Compound & Space group & Case & Method & Volume [Å³ per atom] & measured \\
\hline
Ga$_4$TeSe$_3$ & P3m1, No. 156 & +1.6% biaxial strain in the (0001) plane & PET-OMat-S+D3(BJ) (machine-learned potential) & 26 & - \\
W3MoS8 & P-6m2 & -1.2% uniaxial strain along [0001] & GFN1-xTB (tight binding) & 17 & - \\
CdMgSSe & Pmm2, No. 25 & - & PBE & 26 & - \\
zinc-blende boron phosphide & - & +2.4% biaxial strain in the (110) plane & GFN1-xTB (tight binding) & 12 & unstrained BP (F-43m): volume = 11.77 Å³/atom (diffraction) \\
SnSiGeC & R3m, No. 160 & - & PET-OMAD-S (machine-learned potential) & 18 & - \\
CrN & I4/mmm & -1.5% biaxial strain in the (001) plane & CHGNet 0.3.0 (machine-learned potential) & 9 & unstrained CrN (Fm-3m): volume = 8.92 Å³/atom (diffraction) \\
titania & P3$_1$21, No. 152 & +1.6% uniaxial strain along [1-100] & PBEsol & 20 & unstrained TiO2 (P42/mnm): volume = 10.38 Å³/atom (diffraction) \\
tetragonal WO3 & P4/ncc & -1.5% uniaxial strain along [110] & CHGNet 0.3.0 (machine-learned potential) & 14 & unstrained WO3 (P4/ncc): volume = 13.74 Å³/atom (diffraction) \\